Calculated properties

trigonal Pd2In3 [P-3m1, no. 164]; optB88-vdW; cell parameter a 4.595 Å; length of lattice vector c 5.628 Å [expt.: a = 4.537, c = 5.508 Å]
Cs2W3O9(TeO3) [P63]; HSEsol; cell parameter a 7.279 Å; length of lattice vector c 12.376 Å [expt.: a = 7.328, c = 12.408 Å (296 K, diffraction)]
orthorhombic PtSi; HSEsol; cell parameter a 5.585 Å; b-axis length 3.549 Å; length of lattice vector c 5.917 Å [expt.: a = 5.577, b = 3.587, c = 5.916 Å (diffraction, on the paper's own axes)]
tetragonal spinel LiZnNbO4 [P4322, no. 95]; HSE06+D3; cell parameter a 6.020 Å; length of lattice vector c 8.289 Å [expt.: a = 6.079, c = 8.401 Å (spinel-type, tetragonal, powder)]
hexagonal ZrIrSn [P-62c, no. 190]; DFT-PBE; cell parameter a 7.393 Å; length of lattice vector c 7.401 Å [expt.: a = 7.321, c = 7.322 Å (single crystal, single-crystal X-ray diffraction)]
BeBr2 [Ibam]; vdW-DF3-opt2; cell parameter a 5.434 Å; b-axis length 10.284 Å; length of lattice vector c 5.523 Å [expt.: a = 5.569, b = 10.405, c = 5.543 Å (diffraction, on the paper's own axes)]
V [Im-3m]; r²SCANh; cell parameter a 2.989 Å [expt.: a = 3.03 Å (bcc)]
K2CrO4 [Pnma]; DFT-PBEsol; cell parameter a 7.612 Å; b-axis length 5.859 Å; length of lattice vector c 10.349 Å [expt.: a = 7.663, b = 5.922, c = 10.388 Å (diffraction, on the paper's own axes)]
fersmite (CaNb2O6); r²SCANh; cell parameter a 14.970 Å; b-axis length 5.770 Å; length of lattice vector c 5.204 Å [expt.: a = 14.926, b = 5.752, c = 5.204 Å (diffraction, on the paper's own axes)]
alpha-SnO [P4/nmm]; optB86b-vdW; cell parameter a 3.836 Å; length of lattice vector c 4.814 Å [expt.: a = 3.802, c = 4.836 Å (litharge type (B10), 299 K)]
triclinic KSbSe2 [P-1, no. 2]; SCAN; cell parameter a 6.494 Å; b-axis length 6.477 Å; length of lattice vector c 12.499 Å; unit-cell parameter α 98.61 deg; angle β between lattice vectors a and c 99.08 deg; angle between the a and b axes 102.68 deg
ZrSi2 [Cmcm]; LAK; cell parameter a 3.706 Å; b-axis length 15.066 Å; length of lattice vector c 3.669 Å [expt.: a = 3.697, b = 14.74, c = 3.666 Å (powder, Debye-Scherrer X-ray diffraction, on the paper's own axes)]
In6S7 [P21/m]; rVV10; cell parameter a 9.290 Å; b-axis length 3.969 Å; length of lattice vector c 17.418 Å; angle β between lattice vectors a and c 101.85 deg [expt.: a = 9.088 Å (on the paper's own axes)]
α-Sr3(PO4)2; PBE+D3; cell parameter a 5.400 Å; length of lattice vector c 19.833 Å [expt.: a = 5.378, c = 19.754 Å (diffraction)]
DyFeO3 orthoferrite; r²SCAN+rVV10; cell parameter a 5.588 Å; b-axis length 7.559 Å; length of lattice vector c 5.238 Å [expt.: a = 5.596, b = 7.629, c = 5.301 Å (293 K, diffraction, on the paper's own axes)]
Na2ZnGe2Se6 [I4/mcm]; DFT-PBE; cell parameter a 7.975 Å; length of lattice vector c 19.050 Å [expt.: a = 7.757, c = 18.734 Å (293 K, diffraction)]
CoBr2 [P-3m1]; r²SCANh; cell parameter a 3.754 Å; length of lattice vector c 6.371 Å [expt.: a = 3.7, c = 6.13 Å (CdI2 type (C6))]
siderite (FeCO3) [R-3c]; HSEsol; cell parameter a 4.651 Å; length of lattice vector c 15.164 Å [expt.: a = 4.68, c = 15.36 Å]
tetragonal CaC2 [I4/mmm, no. 139]; BEEF-vdW; cell parameter a 3.921 Å; length of lattice vector c 6.412 Å [expt.: a = 3.89, c = 6.38 Å (I, tetragonal)]
Li2BeF4 [R-3]; PBE0; cell parameter a 13.327 Å; length of lattice vector c 8.901 Å [expt.: a = 13.281, c = 8.888 Å (X-ray diffraction)]
herzenbergite (SnS); DFT-r2SCAN; cell parameter a 11.337 Å; b-axis length 3.960 Å; length of lattice vector c 4.554 Å [expt.: a = 3.98, b = 4.33, c = 11.18 Å (orthorhombic layered, on the paper's own axes)]
CsCl-type PdAl; DFT-HSE06; cell parameter a 3.053 Å [expt.: a = 3.03 Å (B2, phase stable above 700 C)]
tetragonal CsAuCl3 perovskite [I4/mmm, no. 139]; DFT-PBEsol; cell parameter a 7.327 Å; length of lattice vector c 10.835 Å [expt.: a = 7.495, c = 10.88 Å (tetragonal distorted perovskite, powder X-ray diffraction)]
monoclinic Mg7Si4O14(OH)2 [C2, no. 5]; revTPSS; cell parameter a 10.244 Å; b-axis length 11.645 Å; length of lattice vector c 5.691 Å; angle β between lattice vectors a and c 126.48 deg